NbAsS (space group #71)
functional: DFT-PBEsol
remark: without LO-TO splitting
top optical phonon: 320 cm-1

In2NAs (space group #160), on the lattice of In2NP
functional: DFT (r2SCAN)
remark: doubtful
resistivity from phonons at 300 K (in the basal plane): 76.57 μΩ cm
resistivity from phonons at 300 K (along c): 154.3 μΩ cm
electron-phonon coupling constant λ: 0.292
electrons' mean free path at 300 K: 8.642 nm

NaMoAl2F6 (space group Fm-3m)
functional: r2SCAN+rVV10
net moment: 0.30 μB/atom

Cd3MgS4 (space group #160)
functional: DFT (LDA)
calculated smallest direct gap: 1.300 eV

ZnK4Sb2 (space group #166)
functional: hybrid DFT (HSE06)
remark: doubtful
hole mass (harmonic mean over directions): 1.529 m_e

PdHfMg (space group #129)
functional: DFT (r2SCAN)
lattice constant a: 3.290 Å
lattice constant c: 10.21 Å
density: 9.293 g/cm³
mean distance to the nearest neighbour: 2.791 Å

Ni3Rh2 (space group #71), -1.5% biaxial strain in the (100) plane
functional: DFT (r2SCAN)
remark: without LO-TO splitting
top optical phonon: 257 cm-1

AuSO4 (space group #82)
functional: DFT-PBEsol
volume: 13.6 Å³/atom
measured: AuSO4 (Pbca): volume 14.71 Å³/atom (diffraction)